r²SCAN gives NiAs in P-6m2 a mean Bader basin volume V_Bader of Ni of 11.3 Å3 and a mean Bader basin volume V_Bader of As of 17.4 Å3. r²SCAN gives CuHgSeCl in Pbam a second-order elastic constant C44 of 10.9 GPa, a second-order elastic constant C55 of 8.3 GPa and a second-order elastic constant C66 of 14.2 GPa. r²SCAN+rVV10 gives the rubidium strontium bismuth chloride RbSrBiCl₆ in P3̄1c a mean Bader basin volume V_Bader of Rb of 29.1 Å3, a mean Bader basin volume V_Bader of Sr of 19.1 Å3, a mean Bader basin volume V_Bader of Bi of 20.3 Å3 and a mean Bader basin volume V_Bader of Cl of 37.8 Å3. r²SCAN gives the strontium calcium ruthenium oxide Sr₄CaRu₃O₁₂ in Im3̄m a D_calc of 5.66 g/cm3. r²SCAN gives hilgardite-type Ba₂B₅O₉Cl a Cl 3p PDOS per atom integrated over occupied states of 5.8 and a band center ε_3p − E_VBM of occupied Cl states of -1.41 eV. r²SCAN predicts that intermetallic TiCoPd in C2/m has a cell volume per atom of 13.9 Å3/atom. r²SCAN predicts that the europium platinum hydride Eu₂PtH₄ in I4/mmm has an enthalpy of formation of -0.75 eV/atom. r²SCAN+rVV10 shifted to the HSE06 gap gives InSn3Cl7 in C2/m a photon energy at which the direct absorption coefficient reaches 1 μm⁻¹ of 3.46 eV, a theoretical absorption onset relative to the band gap of 0.31 eV, a photon energy at which the direct absorption coefficient reaches 10 μm⁻¹ of 3.53 eV, a coefficient of direct absorption for 589 nm light of 0.00 per μm and a photovoltaic efficiency limit of a 0.5 μm film from direct optical transitions of 1.3 %. r²SCAN gives intermetallic BaCa₅Zn₄ in P4/mmm a real part of the dielectric constant at a wavelength of 633 nm of -5.3 and an imaginary permittivity ε″ at 633 nm of 8.5. r²SCAN+rVV10 predicts that AgTeCl in C2/m has an unscreened Drude ħω_p of 2.41 eV, a minimum principal-axis bare plasma energy ħω_p,min of 1.01 eV, a lowest volume plasmon energy E_p of 5.04 eV, a percentage of solar radiation absorbed by an opaque slab of 70 %, a visible light transmittance of a 10 nm film of 65 % and a width of the hyperbolic frequency range of 0.76 eV. r²SCAN predicts that the silver palladium platinum oxide AgPdPt₂O₆ in Cmmm has a local magnetic moment on Ag of 0.26 μ_B, a local magnetic moment on Pd of 0.06 μ_B and a local magnetic moment on Pt of 0.03 μ_B. r²SCAN+U predicts that Y-114 in Cmc2₁ has a mean net atomic charge of Ba from Bader analysis of 1.60 e, a mean net atomic charge of Y from Bader analysis of 2.25 e, a mean net atomic charge of Co from Bader analysis of 1.36 e and a mean net atomic charge of O from Bader analysis of -1.33 e. r²SCAN gives Li3PuTi2Se6 in C2/m a size of the spin moment per plutonium atom with spin-orbit interaction included of 4.49 μ_B, a size of the spin moment per titanium atom with spin-orbit interaction included of 0.93 μ_B and a net spin magnetisation including spin-orbit coupling of 6.84 μB per formula unit. r²SCAN predicts that Mn2Co3Ge in Cmmm has a Mn 3d PDOS per atom integrated over occupied states of 5.7, a normalized first moment of the occupied Mn 3d projected density of states about E_F of -2.18 eV, a Co 3d PDOS per atom integrated over occupied states of 7.9, a normalized first moment of the occupied Co 3d projected density of states about E_F of -1.82 eV, a Ge 4s PDOS per atom integrated over occupied states of 1.4 and a normalized first moment of the occupied Ge 4s projected density of states about E_F of -9.72 eV. r²SCAN predicts that intermetallic Ca₂ZnGa₃ in Fmmm has a L* of 85, a CIELAB a* (+ red, − green) of -2, a b* coordinate in CIELAB colour space of 15 and a CIELAB chroma C* of 16. r²SCAN+U predicts that the rubidium calcium vanadium fluoride Rb₃CaV₂F₉ in P3̄m1 has an absolute value of the nuclear quadrupole coupling constant of vanadium of 0.051 MHz and a frequency of the uppermost V NQR line of 0.011 MHz. r²SCAN gives intermetallic SrSc₅Al₃ in P6₃/mcm an enthalpy of formation of -0.21 eV/atom. r²SCAN gives Li2ZnGe in P63/mmc a σ_abs/V for a small spherical nanoparticle in water at λ = 400–700 nm of 5.3 μm²/μm³ and a σ_abs/V for a small spherical nanoparticle in water at λ = 700–1350 nm of 1.4 μm²/μm³. r²SCAN+rVV10 predicts that the cesium manganese protactinium selenide CsMnPaSe₄ in P2₁/m has a magnetic moment per atom of 0.00 μ_B/atom. r²SCAN+rVV10 gives intermetallic Ba₄Rh₂AgZn in P6̄m2 a G-modulus of 4.7 GPa, an elastic modulus (E) of 13.2 GPa, a Poisson's ratio of 0.40, a D_calc of 5.17 g/cm3, a modulus of hydrostatic compression of 18.2 GPa and a universal elastic anisotropy (A_U) of 8.3. r²SCAN gives the gold tin silicide Au₈Sn₂Si in C2/m a DOS(E_F) of 0.33 per eV per atom. r²SCAN+U shifted to the HSE06 gap gives the lead cadmium nickel oxide PbCd₂Ni₂O₆ in C2/m a long-wavelength refractive index of 2.23, an ion-clamped dielectric constant of 4.96, a refractive index n (λ = 589 nm) of 2.35, a long-wavelength birefringence of 0.044, a Δn at 589 nm of 0.072 and a photon energy at which the direct absorption coefficient reaches 1 μm⁻¹ of 2.73 eV. r²SCAN predicts that Ca₂Sc₂CBi₂ in I4/mmm has a dip position in the reflection spectrum of 430 nm and a reflectivity at the dip of 37 %. r²SCAN predicts that perovskite-type YRh₃B has a second-order elastic constant C11 of 362 GPa, a second-order elastic constant C12 of 110 GPa and a second-order elastic constant C44 of 76.2 GPa. r²SCAN predicts that hcp Ir in P63/mmc has a bulk modulus B of 376 GPa. In experiments on Ir (fcc, Fm-3m), the bulk modulus is 339 GPa (high-pressure powder XRD). r²SCAN gives the strontium magnesium sulfide Sr₂MgS₃ in Pnma an electron m* (∥ b) of 0.36 m0, an electron effective mass along a of 0.53 m0 and an electron effective mass along the c axis of 0.76 m0. HSE06 predicts that cotunnite-type lead bromide in Pnma has a theoretical E_gap of 4.06 eV. Experiment gives it a band gap of 4.23 eV (from exciton spectrum). r²SCAN+rVV10 gives LiNd5Se8 in I-4 a hole effective mass in the ab plane of 0.66 m0 and a m_h* along c of 3.2 m0. r²SCAN predicts that CaCu3Ga2Ru2O12 in C2/m has a local magnetic moment on Ru of 1.32 μ_B. r²SCAN+rVV10 gives C16H13Cl2N3S in C2/c a S 3p PDOS per atom integrated over occupied states of 4.5, a band center ε_3p − E_VBM of occupied S states of -1.03 eV, a Cl 3p PDOS per atom integrated over occupied states of 5.1 and a band center ε_3p − E_VBM of occupied Cl states of -3.71 eV. r²SCAN gives the magnesium bismuth sulfide Mg₂BiS in R3̄m an interband contribution to ε_2 at 3 eV of 3.3 and an interband contribution to ε_2 at 5 eV of 9.6. r²SCAN+rVV10 predicts that MnHfSe4 in P2/m has a size of the spin moment per manganese atom with spin-orbit interaction included of 3.28 μ_B.